Computed values

TiFeNi2 (space group I4/mmm), on the lattice of TiFePt2; PET-OMat-S (machine-learned potential); G$_{VRH}$ 34.97 GPa; VRH Young's modulus 89.82 GPa; elastic modulus C$_{11}$ 94.15 GPa; elastic modulus C$_{12}$ 63.49 GPa; elastic modulus C$_{13}$ 50.17 GPa; elastic modulus C$_{33}$ 108.2 GPa
4H hexagonal Ag, -1% [0001] uniaxial strain; SCC-DFTB (tight binding); V/N 19.2 Å^3/atom; vs experimental value: unstrained Ag (P63/mmc): volume 18.04 Å³/atom (diffraction)
cubic NbCo$_{2}$Ag (space group Fm-3m); DFT-r2SCAN (remark: doubtful: two programs disagree under PBEsol); optical constant k at λ = 589 nm 3.414; optical constant k at λ = 193 nm 1.877
tetragonal Ag$_{2}$CdSnSe$_{4}$ (space group I-4); DFT-HSE06 (remark: doubtful: it includes the strain energy of another functional's geometry); total-energy difference E − E(ordered I-42m) -7.516 meV per atom
rhombohedral ordered Mg$_{0.8}$Cd$_{0.2}$Se$_{0.4}$Te$_{0.6}$ (space group R3m); DFT-r2SCAN; m$_{e}$* 0.21 mₑ
tetragonal SiPd$_{2}$ (space group I4/mmm), +2.25% shear, axes [100] and [001]; DFT-r2SCAN; average nearest-neighbour interatomic distance 2.487 Å; shortest Pd–neighbor distance in the first coordination shell 2.487 Å
rhombohedral Sr$_{2}$BiI (space group R-3m), ordering with P2/m symmetry, 50% of pairs unlike; DFT-r2SCAN; V/N 41.3 Å^3/atom
tetragonal Pb (space group I4/mmm); DFT-PBEsol; bulk modulus B 48 GPa; vs experimental value: Pb (Fm-3m): bulk modulus 41 GPa (approximate)